langasite-type Sr3Ga2Ge4O14 was studied in r²SCAN, where its volume per atom equals 13.0 Å3/atom.
Within r²SCAN, orthorhombic DyBO3 in #19 is found to have a highest piezoelectric coupling k² for thickness-longitudinal vibration of 0.4 %, a maximum longitudinal piezoelectric strain coefficient of 1.7 pC/N, an e_33,max of 0.26 C/m2, a maximum effective transverse piezoelectric coefficient e31,f of 0.39 C/m2, a highest longitudinal piezoelectric g constant of 19.0 mV m/N and a maximum piezoelectric energy-harvesting FOM (e31,f)²/(ε_0ε_r) of 1.7 GPa.
orthorhombic TeO2 in #43 was studied in HSE06, on the structure from r²SCAN, of the electrons alone, at long wavelengths, where its birefringence Δn calculated with HSE06 equals 0.430 and its HSE06 refractive index equals 2.052. Experiment gives TeO2 (P41212) a refractive index of 2.35. Experiment gives TeO2 (tellurite, Pbca) a size of the birefringence of 0.35 (single crystal, at 671 nm).
cubic MoReO6 in #225 was studied in r²SCAN, for the best-conducting or the mean polarisation, where its lowest plasmon resonance energy (max-conductivity or avg. polarization) equals 1.78 eV.
monoclinic CaSnSiS4 in #4 was studied in r²SCAN+rVV10 with independent particles and HSE06's gap, at long wavelengths, where its zero-frequency birefringence at the independent-particle level equals 0.032 and its n(0) (IPA) equals 2.58.
Within r²SCAN+rVV10, for one domain at 0 K, hexagonal Rb6HgS4 in #186 is found to have a magnitude of the longitudinal piezoelectric coefficient d_33 along c of 29.1 pC/N.
cubic AgCd in #221 was studied in r²SCAN, where its formation energy equals -0.07 eV atom⁻¹. In experiments on it, the formation enthalpy is -10.9 kJ/mol (298 K).
Within HSE06, monoclinic SrCa(O2)2 in #13 is found to have a volume per atom of 13.9 Å3/atom.
Within PBEsol, cubic ScMgPdAl in #216 is found to have a volume per atom of 16.7 Å3/atom.
orthorhombic SrZnO2 in #62 was studied in r²SCAN+rVV10, where its formation energy equals -2.38 eV atom⁻¹.
chalcopyrite ZnSiAs2 was studied in r²SCAN+D4, where its electron band mass equals 0.35 mₑ.
ZnTa2O6 in P42/mnm was studied in r²SCAN+D4, where its volume per atom equals 11.4 Å3/atom. In experiments on ZnTa2O6 (Pbcn), the volume is 11.32 Å³/atom (diffraction).
RbK2LuV2O8 in P-3m1 was studied in HSE06, where its calculated lowest direct bandgap equals 5.11 eV.
tetragonal La2Th in #139 was studied in isotropic Eliashberg theory in PBEsol, where its superconducting critical temperature T_c from the isotropic Eliashberg equations equals 2.5 K.
Within r²SCAN, trigonal AgSnTeI in #156 is found to have a formation energy of -0.25 eV atom⁻¹.
Within optB86b-vdW, rhombohedral GeSb2Te4 in #160 is found to have a volume per atom of 31.1 Å3/atom.
rhombohedral La2ON in #166 was studied in phonons alone in PBEsol, at 300 K, where its 300 K mean free path of conduction electrons equals 8.6 nm.
orthorhombic Cs2BrCl5 in #26 was studied in r²SCAN+rVV10, where its magnetization M equals 0.00 Bohr magnetons per atom.
Within r²SCAN, tetragonal Cd4AlPS4 in #82 is found to have a hole effective mass in the heaviest direction of 2.08 mₑ, a splitting between the top two valence bands at the VBM of 0.00 eV, a minimum vertical separation between the two lowest conduction bands near the CBM of 2.66 eV and a closest approach in energy of the top valence band to the next lower band around the VBM of 0.00 eV.
Within r²SCAN, rhombohedral AuScSe2 in #166 is found to have a crystal density of 6.36 g/cm^3 and a cohesive energy per atom of 4.32 eV atom⁻¹.
monoclinic As4Te3S3 in #7 was studied in r²SCAN+rVV10, where its low-frequency dielectric constant equals 13.8.
Within r²SCAN, hexagonal Mg4HfAl3B4 in #187 is found to have a volume per atom of 14.7 Å3/atom.
Within r²SCAN+D4, harmonic, monoclinic BiSbBr2 in #12 is found to have a frequency of the lowest-lying optic mode at the Brillouin-zone centre (r²SCAN, imaginary taken as negative) of 29 cm-1, a frequency of the top phonon branch at Γ at the r2SCAN level, ignoring LO-TO splitting of 187 cm-1, an ω_min at cell-doubling q-points (r2SCAN, negative if imaginary) of 8 cm-1, a r²SCAN minimum phonon frequency (negative if imaginary, otherwise set to 0) of 0 cm-1, a highest r2SCAN phonon frequency of 187 cm-1 and a mean vibrational frequency from the r²SCAN functional of 93 cm-1.
Lu4PbC2Sb in P-6m2 (pair: Pb Sb) was studied in a learned potential, where its lowest antisite-pair formation energy from a machine-learning interatomic potential equals -0.13 eV and its E(lowest other small-cell ordering) − E(this ordering) by MLIP equals -7 meV atom⁻¹.